| Compound | Space group | Case | Theory | Remark | Result | measured |
|---|---|---|---|---|---|---|
| In6WO12 | R-3 | +1% uniaxial deformation along [1-100] | DFT (r2SCAN) | - | c 8.950 angstrom; density ρ 7.481 g/cm³; average nearest-neighbor distance 2.027 angstrom; distance from oxygen to the closest atom in its first coordination shell 1.928 angstrom; d_max from O to its first coordination shell 2.256 angstrom; average strain perpendicular to the loading direction -0.330 % | unstrained In6WO12 (R-3): a = 9.494, c = 8.952 Å |
| CSi7 | R3 | - | GFN1-xTB (tight binding) | - | cell volume per atom 17.3 Å3/atom | - |
| ordered CdS0.5Se0.5 | P3m1 | +3% biaxial (11-20) strain at constant perpendicular cell length | DFT-PBEsol | - | lowest zone-center optical phonon frequency (negative if imaginary) 41.28 cm^-1 | - |
| CdNb2Se6 | P42/mnm | - | SevenNet-0 (machine-learned potential) | - | cell volume per atom 26.2 Å3/atom | - |
| copper | - | - | DFT (r2SCAN) | - | cell volume per atom 11.5 Å3/atom | volume 11.58 Å³/atom (diffraction) |
| ordered Zn0.8Cd0.2S | I-4m2 | - | DFT-PBEsol | without LO-TO splitting | maximum zone-center phonon frequency (no LO-TO splitting) 329 cm^-1 | - |
| zinc-blende germanium carbide | - | - | GLLB-SC | - | calculated band gap E_g 2.66 eV | - |
| ZnTiIr2 | Fm-3m | - | r²SCAN+SOC | - | ΔE_f -0.78 eV atom⁻¹ | - |
| LaSc2LuO6 | R3 | - | MACE-MPA-0+D3(BJ) (machine-learned potential) | without LO-TO splitting | maximum zone-center phonon frequency (no LO-TO splitting) 639 cm^-1 | - |
| Au6GaAlCl12 | R-3m | - | SevenNet-l3i5 (machine-learned potential) | doubtful: it relaxed to a cell whose proportions differ from the given one's by over 8%; without LO-TO splitting | maximum zone-center phonon frequency (no LO-TO splitting) 319 cm^-1 | - |
| ScGe2SbS5 | P3m1 | - | rev-vdW-DF2 | doubtful | effective mass of electrons 0.77 m_e | - |
| VNBr | Cmmm | - | DFT-PBE | - | magnetization M 0.19 μB per atom | - |
| CaMnSe3 | I4/m | +1.5% biaxial strain in the (110) plane | DFT-PBE | not the ground state | c 11.40 angstrom | - |
| HfZrBr4Cl4 | P2 | +3% uniaxial deformation along [100] | CHGNet 0.3.0+D3(BJ) (machine-learned potential) | - | elastic strain energy 1.520 meV atom⁻¹; uniaxial stress (+ tensile, − compressive) 0.540 GPa | - |
| La2FeScO6 | P4/mmm | - | DFT (LDA) | - | magnetization M 0.22 μB per atom | - |
| SrBiCuS3 | Cmcm | - | DFT-PBE | - | density ρ 5.471 g/cm³; average nearest-neighbor distance 2.571 angstrom; unit cell dimension a 4.011 angstrom; b-axis lattice constant 13.09 angstrom; c 10.55 angstrom; average Bi-site bond length (6 nearest neighbors) 2.831 angstrom | - |